Calculated properties

| Formula | Symmetry | Case | Method | Volume [Å³ per atom] | expt. |
|---|---|---|---|---|---|
| KAuTeSe2 | C2/c | - | OFR2 | 29 | - |
| ZrMo2S8 | P-3m1 | - | r²SCAN+D3(BJ) | 25 | - |
| Ir2Pt2Ni3Al7 | P4/mmm | - | MS-PBEl | 13 | - |
| TiPt2Al5 | I4/mmm | +2.4% [100] uniaxial strain | EAM (force field) | 16 | - |
| ZrRhAu | I4mm | - | r²SCAN | 18 | - |
| Ca2CoCuO4 | Immm | Immm-ordered, unlike-pair fraction 50% | PBEsol | 12 | - |
| C2H2N4O12 | P2_1/c | ε_biax = -1.2% in the (010) plane | r²SCAN+D3(BJ) | 11 | unstrained C2H2N4O12 (P21/c): volume 11.43 Å³/atom (173 K, diffraction) |
| PdPt2Sb2 | R-3m | +2% [11-20] uniaxial strain | SevenNet-0 (machine-learned potential) | 20 | - |
| HfTa2N | P4/nmm | - | PET-OMAD-S (machine-learned potential) | 15 | - |
| Co2PtPdSi2 | P-4m2 | - | LDA | 13 | - |
| InGa6N7 | R3 | - | PBEsol | 12 | - |
| Sn4Ta4TeSe3 | I4mm | ε_biax = -1% in the (001) plane | HSE06+D3(BJ) | 21 | - |